1. AlInPSb in R3m, (11-20)-oriented surface, 6.4 Å slab: revPBE ionisation energy 4.88 eV
2. C2PV, 2D slab: DFT-PBEsol ionisation energy 6.31 eV
3. ordered Hf0.5Zr0.5O2 in Pmmn, (0 1 0)-oriented surface, 3.6 Å slab: DFT-r2SCAN ionisation energy 6.42 eV
4. O2PbSn in P4mm, 2D slab, 3 ML: DFT-r2SCAN (remark: doubtful) ionisation energy 5.75 eV
5. γ-gallium selenide, 2D slab, 2 ML: optB88-vdW ionisation energy 5.80 eV [experiment: GaSe (phase not stated): ionisation energy = 5.4 eV]
6. GeSi2 in C2/m, (1 0 0)-oriented surface, H-terminated 11.7 Å slab: DFT (LDA) ionisation energy 4.68 eV
7. cobalt chloride (CoCl2) in P-3m1, 2D slab, 2 ML: HSEsol ionisation energy 8.00 eV
8. AsHg2I in R3m, (11-20)-oriented surface, 4.4 Å slab: DFT (LDA) ionisation energy 5.81 eV
9. antimony selenide (Sb2Se3) in Pnma, 2D slab, thickness 1 layer: PBE+rVV10L ionisation energy 5.19 eV [experiment: Sb2Se3 (orthorhombic, Pbnm setting, Pnma): ionisation energy = 5.13 eV ((100) face, XPS valence band edge and secondary electron cut-off)]
10. BiGe2Sb3Te8 in Cm, 2D slab, thickness 1 layer: HSE06@PBE (remark: doubtful) ionisation energy 4.65 eV
11. STeTi, neutral titanium-site vacancy (V_{Ti}) in a sheet, biaxial strain ε_∥ = +3%, cell size 36 atoms: HSE03 (remark: doubtful) ionisation energy 5.83 eV
12. 4H-SnSe2 in P63mc, sheet, 3 layers: r²SCAN+D3(BJ) (remark: doubtful) ionisation energy 6.19 eV
13. SnGeSe4 in P2/m, sheet, 3 layers: PBE+D3(BJ) ionisation energy 5.48 eV
14. ordered Cd0.5Hg0.5Se in P3m1, (11-20)-oriented surface, 8.7 Å slab: revPBE+D3(BJ) ionisation energy 5.51 eV
15. MoSSe in Pm, 2D slab, 2 ML: PBE0@PBE (remark: doubtful) ionisation energy 5.79 eV
16. GeSi3 in Fmm2, (100) surface, 5.8 Å film, hydrogen-capped: DFT-PBEsol ionisation energy 5.07 eV
17. ordered In0.5Ga0.5Se in R3m, 2D slab, 3 ML: PBE+D3(BJ) (remark: doubtful) ionisation energy 5.66 eV
18. MgS3SeZn3 in Cm, (0 1 0)-oriented surface, 9.7 Å slab: HSE06+D3(BJ) ionisation energy 6.78 eV
19. β-GaAlO3 in C2/m, (100) surface, 17.7 Å film: vdW-DF ionisation energy 7.03 eV
20. AsBaFZn in P4/nmm, (1 0 0)-oriented surface, 8.4 Å slab: r²SCAN+rVV10 ionisation energy 3.76 eV
21. cubic strontium fluoride, (3 1 1)-oriented surface, 10.4 Å slab: PBE0@PBE ionisation energy 9.09 eV [experiment: SrF2 (Fm-3m): ionisation energy = 10.96 eV (printed as work function, Fermi energy plus half the gap)]
22. Br4F2Mg3 in I4/mmm, (1 0 0)-oriented surface, 15.4 Å slab: DFT-PBEsol ionisation energy 7.36 eV
23. Bi2Sb2As2Se2Te7, sheet: DFT-r2SCAN (remark: doubtful) ionisation energy 5.18 eV
24. 1T-hafnium diselenide in P-3m1, 2D slab, thickness 1 layer: LDA+SOC ionisation energy 5.55 eV